First-principles data

## Ag9Au17Bi (Imm2)
r²SCAN results
mass per unit volume: 15.59 g/cc
energy above the lowest-energy combination of other phases: 30 meV per atom
E_coh per atom: 3.23 eV/atom
DOS at EF: 0.25 per eV per atom

## BaZn2As2 (P-3m1)
HSE results
calculated minimum direct band gap: 1.04 eV
calculated band gap with SOC: 0.84 eV
observed: BaZn2As2 (tetragonal ThCr2Si2-type (beta), I4/mmm): band gap 0.23 eV (ceramic, four-probe dc conductivity)

## SrZr2N3 (P63mc), (0001) surface
r²SCAN results
E_surf: 1.35 J m⁻²

## CuSi2O5 (Pnma)
r²SCAN+U+rVV10 results
cell volume per atom: 11.6 A^3/atom

## MgB2C2 (Cmce), (001) slab
r²SCAN results
r2SCAN molecular adsorption energy of CH4: -0.20 eV

## LiTiO(AsO4) (Pnma)
r²SCAN results
cell volume per atom: 11.5 A^3/atom

## KInO2 (Pna21), (100) surface
r²SCAN results
E_surf: 0.72 J m⁻²

## Gd12Al12O35 (Pm), neutral gadolinium vacancy, Gd-rich growth conditions
r²SCAN results
defect formation enthalpy ΔHf: 3.39 eV

## Co5ZnGa4 (P4/mmm)
r²SCAN results
elastic shear modulus: 95 GPa
Young's modulus E: 238 GPa

## ilmenite-type ZnTiO3 (R-3)
HSE results
calculated band-gap energy: 4.86 eV
observed: band gap 3.06 eV

## B4As3P (Pmn21)
HSE results
magnetic moment per atom: 0.00 μ_B/atom

## Na2MgAl2SiO4(PO4)2 (I41/acd)
HSE results
calculated minimum direct band gap: 7.30 eV

## BSe (C2/m)
HSE06+D3 results
calculated minimum direct band gap: 2.98 eV
calculated band gap with SOC: 2.87 eV
mass per unit volume: 4.73 g/cc
energy above the lowest-energy combination of other phases: -85 meV per atom

## La4BiSe3 (Pmmm)
r²SCAN+rVV10 results
E_f: -2.00 eV/atom

## Ag3Co3TiO8 (P2/m)
r²SCAN+U+rVV10 results
E_f: -1.34 eV/atom

## NiZn2 (P-3m1)
r²SCAN results
cell volume per atom: 12.2 A^3/atom

## LiZn2AlS4 (Pc)
r²SCAN results
DOS effective mass of electrons mde: 0.28 m_0
valence-band DOS effective mass: 1.55 m_0
minimum energy separation to the next conduction band for states near the CBM: 0.55 eV
effective electron mass mn* in the direction of lowest mass: 0.23 m_0
m*e along the heaviest axis: 0.34 m_0
energy of the lowest opposite-spin conduction state above the conduction band minimum: 0.00 eV

## Pb3Sb3O11 (Pn-3)
r²SCAN results
largest atomic magnetic moment: 0.28 μ_B
saturation magnetic polarisation Js: 0.00 T
energy gain of the FM state over the most stable alternative spin configuration: -9 meV per magnetic atom

## AlGeTe (R-3m), (0001) slab
r²SCAN+rVV10 results
E_surf: 0.12 J m⁻²

## CsCuSnS3 (C2/c)
r²SCAN+rVV10 results
mass per unit volume: 4.29 g/cc
energy above the lowest-energy combination of other phases: 1 meV per atom
E_coh per atom: 3.72 eV/atom

## Ba3MnTa2O9 (P-3m1)
r²SCAN results
E_f: -3.16 eV/atom

## ZrMnSi (Pnma)
r²SCAN results
E_f: -0.77 eV/atom

## AlSbTeO6 (P312), (0001) slab
r²SCAN+D4 results
remark: may be polar
E_surf: 2.47 J m⁻²

## tapiolite FeTa2O6
r²SCAN+U results
mass per unit volume: 8.15 g/cc
energy above the lowest-energy combination of other phases: -47 meV per atom
observed: density 7.9 g/cm³ (tapiolite, 298 K)

## Na2Sr4(O2)5 (C2/m), (20-3) surface
r²SCAN results
E_surf: 0.33 J m⁻²

## CsIr3O6 (P63/m)
r²SCAN results
elastic shear modulus: 20 GPa
Young's modulus E: 53 GPa

## Ca4VO5 (I4/m)
r²SCAN+U results
elastic shear modulus: 86 GPa
Young's modulus E: 209 GPa

## Cs2K2PdTe2Cl2 (Pbam)
r²SCAN results
ε∞ (r2SCAN): 4.98

## Ba2HfTaO6 (P4/mmm)
r²SCAN results
magnetic moment per atom: 0.00 μ_B/atom

## Sm3Y2Pt2Pb (I-42m)
r²SCAN results
mass per unit volume: 9.47 g/cc
energy above the lowest-energy combination of other phases: 19 meV per atom
DOS at EF: 0.86 per eV per atom

## Tm2Fe2Br (P63/mmc), face: (0 0 1)
r²SCAN, with faces that a learned potential relaxed and DFT didn't results
E_form of a 5 nm particle from MLFF-relaxed slabs not re-relaxed in DFT: -0.411 eV/atom

## Li5TaO5 (C2/m)
r²SCAN results
mass per unit volume: 4.60 g/cc
energy above the lowest-energy combination of other phases: 4 meV per atom
E_coh per atom: 5.24 eV/atom